GeGa2Te4 (I-4m2, No. 119) was studied in PET-OMAD-S (machine-learned potential), where its formation energy equals -0.08 eV per atom.
TaVCN (P3m1, No. 156) was studied in DFT (r2SCAN), where its density of states within about 0.2 eV of the Fermi level equals 0.633 states/eV per atom and its mean Fermi velocity equals 3.178 10⁵ m/s.
Y3Ti3Al2C2 (P4mm) (+4.5% biaxial strain in the (100) plane) was studied in PET-MAD-S 1.6 (machine-learned potential), where its volume equals 20.0 Å³ per atom.
Within DFT (LDA), cubic PbTiO3 (Pm-3m) is found to have a bulk modulus of 206 GPa. Measurements on PbTiO3 (tetragonal perovskite, P4mm) find a bulk modulus of 85.7 GPa (X-ray diffraction).
BaZnOS (Cmcm) (+1.2% biaxial strain in the (100) plane) was studied in PBE+D3(BJ), where its calculated band gap equals 2.31 eV. As measured, unstrained BaZnOS (Cmcm) has a band gap of 3.9 eV (powder, diffuse reflectance).
Within SCAN, NiPt (R-3m, No. 166) (spins ferromagnetic) (remark: doubtful: it includes the strain energy of another functional's geometry) is found to have a formation energy of -0.07 eV per atom. Experiment gives NiPt (P4/mmm) a formation enthalpy of -19 kJ/mol, or -0.096 eV/atom (298 K, calorimetry).
Within DFT-PBE, La2Mn3Ag9 (C222, No. 21) is found to have a volume of 20.1 Å³ per atom.
Within PET-OMat-S (machine-learned potential), ordered CoGe0.25Si0.75 (R3, No. 146) is found to have a volume of 11.3 Å³ per atom.
ordered Sn0.25Si0.75 (Pmma, No. 51) was studied in WC, where its density of states within about 0.2 eV of the Fermi level equals 0.154 states/eV per atom.
YLuAl2O6 (I-42m) (at 20 GPa) was studied in DFT (r2SCAN), where its volume equals 9.2 Å³ per atom.
Ge5Si2C (P3m1) (+1% biaxial strain in the (0001) plane) was studied in PET-OMat-S (machine-learned potential), where its energy relative to the unstrained cell equals 2.068 meV/atom and its mean in-plane stress, positive in tension equals 1.637 GPa.
LiTaF6 (R-3, No. 148) was studied in MACE-MPA-0 (machine-learned potential), where its volume equals 16.1 Å³ per atom.
Within LDA (VWN), a sheet of YCl3 (-1.5% biaxial strain in its plane) is found to have a mean electron effective mass of 1.90 electron masses.
InGaO3 (I4/mcm) (at 9 GPa) was studied in PBE0@PBE (remark: doubtful: the pseudopotential, basis or grid may have caused an error), where its calculated smallest direct gap equals 2.511 eV. When InGaO3 (β-Ga2O3 type, C2/m) at ambient pressure is measured, the band gap is 3.3 eV (approximate).
ZrCo6Ge3Si3 (P-6m2) was studied in DFT (r2SCAN), where its formation energy equals -0.31 eV per atom.
Within DFT (r2SCAN), MoTiCr2N4 (P2/m) (on the lattice of HfTiCr2N4) (remark: doubtful) is found to have a calculated band gap of 0.00 eV.
ScHO2 (Cmc2_1, No. 36) (at 4 GPa) was studied in CHGNet 0.3.0+D3(BJ) (machine-learned potential), where its volume equals 9.9 Å³ per atom.
TiWO5 (Pmn2_1, No. 31) was studied in DFT-PBE, where its density equals 5.458 g/cm³, its mean distance to the nearest neighbour equals 1.817 Å, its lattice constant a equals 3.814 Å, its lattice constant b equals 3.918 Å, its lattice constant c equals 12.69 Å and its mean distance from the Ti site to its 5 nearest neighbours equals 1.981 Å.
Within DFT-PBEsol, rutile VO2 (P42/mnm) is found to have a formation energy of -2.47 eV per atom. Experiment gives VO2 (P42/mnm) a formation enthalpy of -713 kJ/mol, or -2.46 eV/atom (tetragonal).
A sheet of ordered WSe1.5S0.5 was studied in DFT-PBE (remark: doubtful), where its ionization potential equals 5.08 eV.
ordered GaAs0.75Sb0.25 (R3m, No. 160) (-2.4% biaxial strain in the (0001) plane, other dimensions held) was studied in DFT-PBEsol, where its energy relative to the unstrained cell equals 15.09 meV/atom and its mean in-plane stress, positive in tension equals -4.255 GPa.
CoPtSi4 (R-3m, No. 166) was studied in DFT (LDA), where its calculated band gap equals 0.00 eV.
B2TaNbO8 (I-4m2, No. 119) was studied in DFT (LDA), where its lattice constant a equals 6.175 Å, its lattice constant c equals 5.457 Å, its density equals 6.759 g/cm³, its mean distance to the nearest neighbour equals 1.555 Å, its shortest distance from O to its first shell of neighbours equals 1.460 Å and its longest distance from O to its first shell of neighbours equals 1.462 Å.
Within DFT-PBEsol, TaCuAl10 (R-3, No. 148) (-2% uniaxial strain along [0001]) is found to have a volume of 15.6 Å³ per atom.
Co2IrPd2Si5 (P4mm, No. 99) was studied in DFT (LDA) (remark: doubtful: it includes the strain energy of another functional's geometry), where its formation energy equals -0.41 eV per atom.
ordered Mg0.25Zn0.75O (Amm2, No. 38) was studied in DFT (LDA), where its mean electron effective mass equals 0.22 electron masses.
Within DFT-PBE, ordered Ga1.5Al0.5O3 (Cm, No. 8) (+1.5% uniaxial strain along [001]) is found to have a longest distance from O to its first shell of neighbours of 2.106 Å and a mean transverse strain of -0.467 %.
Within PET-OMat-S (machine-learned potential), Zr8N5 (P-4m2, No. 115) is found to have a volume of 15.0 Å³ per atom.
Within rSCAN, TiIrPd2Si4 (Pm, No. 6) (remark: doubtful: it includes the strain energy of another functional's geometry) is found to have a formation energy of -0.42 eV per atom.
Zn2HfSnN4 (Pc) (at 4 GPa) was studied in DFT-PBE, where its lattice constant a equals 5.439 Å, its lattice constant b equals 6.726 Å, its lattice constant c equals 5.885 Å, its density equals 7.467 g/cm³, its mean distance to the nearest neighbour equals 2.050 Å and its shortest distance from Sn to its first shell of neighbours equals 2.067 Å.
Within DFT (r2SCAN), ordered Cd0.5Zn0.5O (P3m1, No. 156) is found to have a volume of 14.0 Å³ per atom.
Within DFT-PBE, rock-salt WC (on the lattice of TaC) is found to have a density of states within about 0.2 eV of the Fermi level of 0.585 states/eV per atom.